Calculated properties

cesium nickel cobalt selenide (Cs<sub>2</sub>Ni<sub>2</sub>CoSe<sub>4</sub>) [P-1] / DFT-HSE06 / largest atomic magnetic moment: 1.18 Bohr magnetons / μ<sub>0M</sub>: 0.04 T
AgCuFeO4 [C2/m] / r2SCAN+U / largest atomic magnetic moment: 3.39 Bohr magnetons / μ<sub>0M</sub>: 0.00 T / ferromagnetic stabilization energy relative to the lowest competing magnetic order: -98 meV per magnetic atom
magnesium nickel oxide (Mg<sub>3</sub>NiO<sub>4</sub>) [Pm-3m] / r2SCANh / largest atomic magnetic moment: 1.64 Bohr magnetons / μ<sub>0M</sub>: 0.00 T / ferromagnetic stabilization energy relative to the lowest competing magnetic order: -154 meV per magnetic atom
calcium vanadium oxide (CaV<sub>4</sub>O<sub>9</sub>) [P4/n] / r2SCAN+U (remark: the magnetic order is undecided) / largest atomic magnetic moment: 0.70 Bohr magnetons / μ<sub>0M</sub>: 0.00 T / ferromagnetic stabilization energy relative to the lowest competing magnetic order: -3 meV per magnetic atom
calcium cobalt fluoride (CaCoF<sub>5</sub>) [C2/c] / r2SCAN+U / largest atomic magnetic moment: 3.11 Bohr magnetons / μ<sub>0M</sub>: 0.00 T / ferromagnetic stabilization energy relative to the lowest competing magnetic order: -30 meV per magnetic atom
gallium molybdenum oxide (GaMoO<sub>4</sub>) [I4<sub>1</sub>md] / r2SCAN+U / largest atomic magnetic moment: 0.54 Bohr magnetons / μ<sub>0M</sub>: 0.00 T / ferromagnetic stabilization energy relative to the lowest competing magnetic order: -9 meV per magnetic atom
nickel aluminum tungsten oxide (NiAlW<sub>2</sub>O<sub>8</sub>) [P1] / r2SCAN+U / largest atomic magnetic moment: 1.66 Bohr magnetons / μ<sub>0M</sub>: 0.00 T / ferromagnetic stabilization energy relative to the lowest competing magnetic order: -38 meV per magnetic atom
intermetallic Ti<sub>3</sub>Co<sub>2</sub>Ga<sub>3</sub> [P6<sub>3</sub>/mcm] / DFT-PBEsol / largest atomic magnetic moment: 0.81 Bohr magnetons / μ<sub>0M</sub>: 0.00 T / unsigned degree of spin polarisation at E<sub>F</sub>: 0.00 % / ferromagnetic stabilization energy relative to the lowest competing magnetic order: -5 meV per magnetic atom
calcium cobalt iridium oxide (Ca<sub>2</sub>CoIrO<sub>6</sub>) [P2<sub>1</sub>/c] / DFT-HSE06 / largest atomic magnetic moment: 2.59 Bohr magnetons / μ<sub>0M</sub>: 0.00 T / ferromagnetic stabilization energy relative to the lowest competing magnetic order: -18 meV per magnetic atom
iron titanium oxide (Fe<sub>2</sub>Ti<sub>2</sub>O<sub>7</sub>) [C2/m] / r2SCAN+U / largest atomic magnetic moment: 3.94 Bohr magnetons / μ<sub>0M</sub>: 0.00 T / ferromagnetic stabilization energy relative to the lowest competing magnetic order: -49 meV per magnetic atom
magnesium vanadium oxide (MgV<sub>4</sub>O<sub>10</sub>) [P-1] / r2SCAN+U (remark: the magnetic order is undecided) / largest atomic magnetic moment: 0.74 Bohr magnetons / μ<sub>0M</sub>: 0.13 T / ferromagnetic stabilization energy relative to the lowest competing magnetic order: 0.0 meV per magnetic atom
Mn2Co [I4/mmm] / DFT-r2SCAN / largest atomic magnetic moment: 3.40 Bohr magnetons / μ<sub>0M</sub>: 0.00 T / unsigned degree of spin polarisation at E<sub>F</sub>: 0.00 % / ferromagnetic stabilization energy relative to the lowest competing magnetic order: -182.9 meV per magnetic atom
La<sub>3</sub>PN<sub>5</sub> [I4/mcm] / r2SCAN+rVV10 / largest atomic magnetic moment: 0.38 Bohr magnetons / μ<sub>0M</sub>: 0.09 T / unsigned degree of spin polarisation at E<sub>F</sub>: 81 % / ferromagnetic stabilization energy relative to the lowest competing magnetic order: 17 meV per magnetic atom
FeLi<sub>3</sub>Si<sub>2</sub>O<sub>7</sub> [P2<sub>1</sub>] / DFT-r2SCAN / largest atomic magnetic moment: 3.72 Bohr magnetons / μ<sub>0M</sub>: 0.00 T / ferromagnetic stabilization energy relative to the lowest competing magnetic order: -1 meV per magnetic atom
intermetallic FeBi<sub>2</sub> [I4/mcm] / DFT-r2SCAN / largest atomic magnetic moment: 3.00 Bohr magnetons / μ<sub>0M</sub>: 0.00 T / unsigned degree of spin polarisation at E<sub>F</sub>: 0.00 % / ferromagnetic stabilization energy relative to the lowest competing magnetic order: -24 meV per magnetic atom
praseodymium nickel cobalt oxide (Pr<sub>2</sub>NiCoO<sub>6</sub>) [P2<sub>1</sub>/c] / r2SCAN+U (remark: 4f moments left out) / largest atomic magnetic moment: 1.54 Bohr magnetons / μ<sub>0M</sub>: 0.308 T / ferromagnetic stabilization energy relative to the lowest competing magnetic order: 47 meV per magnetic atom
intermetallic TmMn<sub>6</sub>Ga<sub>2</sub>Sn<sub>4</sub> [P6/mmm] / DFT-r2SCAN (remark: 4f moments left out) / largest atomic magnetic moment: 3.55 Bohr magnetons / μ<sub>0M</sub>: 0.00 T / unsigned degree of spin polarisation at E<sub>F</sub>: 0.00 % / ferromagnetic stabilization energy relative to the lowest competing magnetic order: -4 meV per magnetic atom
Mn2V3O8 [C2/m] / DFT-r2SCAN / largest atomic magnetic moment: 4.03 Bohr magnetons / μ<sub>0M</sub>: 0.00 T / ferromagnetic stabilization energy relative to the lowest competing magnetic order: -5 meV per magnetic atom
intermetallic MnFeGa [P6<sub>3</sub>/mmc] / DFT-r2SCAN / largest atomic magnetic moment: 3.50 Bohr magnetons / μ<sub>0M</sub>: 1.75 T / unsigned degree of spin polarisation at E<sub>F</sub>: 70 % / ferromagnetic stabilization energy relative to the lowest competing magnetic order: 29 meV per magnetic atom
intermetallic CoNiPt<sub>2</sub> [P4/mmm] / DFT-r2SCAN / largest atomic magnetic moment: 2.19 Bohr magnetons / μ<sub>0M</sub>: 0.82 T / unsigned degree of spin polarisation at E<sub>F</sub>: 68 % / ferromagnetic stabilization energy relative to the lowest competing magnetic order: 34.4 meV per magnetic atom
magnesium iron oxide (Mg<sub>3</sub>FeO<sub>4</sub>) [Pm-3m] / r2SCAN+U / largest atomic magnetic moment: 3.41 Bohr magnetons / μ<sub>0M</sub>: 0.00 T / ferromagnetic stabilization energy relative to the lowest competing magnetic order: -87 meV per magnetic atom
MgFeGaO4 [Imma] / r2SCAN+U / largest atomic magnetic moment: 4.03 Bohr magnetons / μ<sub>0M</sub>: 0.00 T / ferromagnetic stabilization energy relative to the lowest competing magnetic order: -10 meV per magnetic atom
intermetallic V<sub>5</sub>Cr<sub>4</sub>Ru [P4/mmm] / DFT-r2SCAN (remark: the magnetic order is undecided) / largest atomic magnetic moment: 1.67 Bohr magnetons / μ<sub>0M</sub>: 0.18 T / unsigned degree of spin polarisation at E<sub>F</sub>: 63 %
iron vanadium molybdenum oxide (FeVMoO<sub>7</sub>) [P-1] / r2SCAN+U / largest atomic magnetic moment: 4.01 Bohr magnetons / μ<sub>0M</sub>: 0.00 T / ferromagnetic stabilization energy relative to the lowest competing magnetic order: -5.1 meV per magnetic atom; vs experiment: ordered moment 4 μB (for Fe, at 4 K, by neutron diffraction)